DFT results

r2SCAN+rVV10 gives TlOsOCl₄ [C2/m, monoclinic] an a-axis lattice constant of 11.85 Å, a unit cell dimension b of 3.682 Å, a cell length c of 7.297 Å, a ρ of 6.090 g/cm^3, an avg. NN distance r_NN of 2.310 Å and a β angle of the conventional unit cell of 108.9 degrees. r²SCAN predicts that ordered Cd₀.₂Hg₀.₆Zn₀.₂Te [R3m, rhombohedral] has an a-axis lattice constant of 4.582 Å, a cell length c of 56.19 Å, a ρ of 6.913 g/cm^3 and an avg. NN distance r_NN of 2.783 Å. r²SCAN predicts that Ti₄PAsBiSb [P2/m, monoclinic] has an a-axis lattice constant of 6.484 Å, a unit cell dimension b of 3.689 Å, a cell length c of 6.776 Å, a ρ of 6.782 g/cm^3, an avg. NN distance r_NN of 2.547 Å and a β angle of the conventional unit cell of 108.4 degrees. r²SCAN gives Nb₅HfC₃N₃ [P3m1, trigonal] an a-axis lattice constant of 3.066 Å, a cell length c of 16.40 Å, a ρ of 8.967 g/cm^3 and an avg. NN distance r_NN of 2.201 Å. r²SCAN predicts that Al₃Ti₃Si₂C₄ [P3̄m1, trigonal] has an a-axis lattice constant of 3.060 Å, a cell length c of 17.64 Å, a ρ of 3.817 g/cm^3 and an avg. NN distance r_NN of 2.181 Å. In the lab, GaAs (P63mc) shows a = 3.989, c = 6.564 Å (powder). In the lab, GaAs (F-43m) shows a density of 5.3169 g/cm³ (single crystal, 298 K). r²SCAN gives wurtzite GaAs [P63mc] an a-axis lattice constant of 3.994 Å, a cell length c of 6.587 Å, a ρ of 5.280 g/cm^3, an avg. NN distance r_NN of 2.451 Å and a mean nearest-neighbour (NN) distance of arsenic for a coordination number of 4 of 2.454 Å. r²SCAN predicts that TiRh2Zn [P4/mmm] has an a-axis lattice constant of 3.072 Å, a cell length c of 5.908 Å, a ρ of 9.502 g/cm^3 and an avg. NN distance r_NN of 2.624 Å. r²SCAN predicts that GaBAs2 [P-4m2] has an a-axis lattice constant of 3.661 Å, a cell length c of 5.363 Å, a ρ of 5.322 g/cm^3, an avg. NN distance r_NN of 2.217 Å, a minimum distance from B to its nearest neighbors of 2.161 Å and a longest center-to-vertex distance in the B coordination polyhedron of 2.161 Å.